With vdW-DF-C09, we obtain for GaBP2 in R3m a mean atomic volume of 16.0 Å3/atom.
Calculations on Hf2AlLiO6 in Pmm2 with SevenNet-0 (machine-learned potential) yield a mean atomic volume of 13.0 Å3/atom.
With DFT-PBEsol, we obtain for Al2GaBN4 in P3m1 a mean atomic volume of 9.6 Å3/atom.
With PBE+D3(BJ), we obtain for ZnCdCl4 in C2/m a mean atomic volume of 23.2 Å3/atom.
Calculations on PbSi3C2Ge2 in P3m1 (under 12 GPa) with PET-OMAD-S (machine-learned potential) yield a mean atomic volume of 14.6 Å3/atom.
Calculations on CoRh in P-6m2 (biaxial ε∥ = +3%, (0001) plane) with PET-OMat-S (machine-learned potential) yield a mean atomic volume of 13.3 Å3/atom.
Calculations on NbTaTi2O8 in Pnc2 with MACE-MPA-0 (machine-learned potential) yield a mean atomic volume of 11.3 Å3/atom.
Calculations on ScGe2TaO6 in Fm-3m (at 1.5 GPa) with TPSS yield a mean atomic volume of 12.8 Å3/atom.
With PBE+U, we obtain for LuCoO3 perovskite in Pnma a mean atomic volume of 10.1 Å3/atom. In the lab, it shows a volume of 10.01 Å³/atom (diffraction).
With DFT-PBEsol, we obtain for SiSn in P63/mmc a mean atomic volume of 21.9 Å3/atom.
Calculations on Ge2SbGaTe5 in P3m1 with rev-vdW-DF2 yield a mean atomic volume of 28.4 Å3/atom.
Calculations on MoTi in Pm-3m with DFT (LDA) yield a mean atomic volume of 14.9 Å3/atom.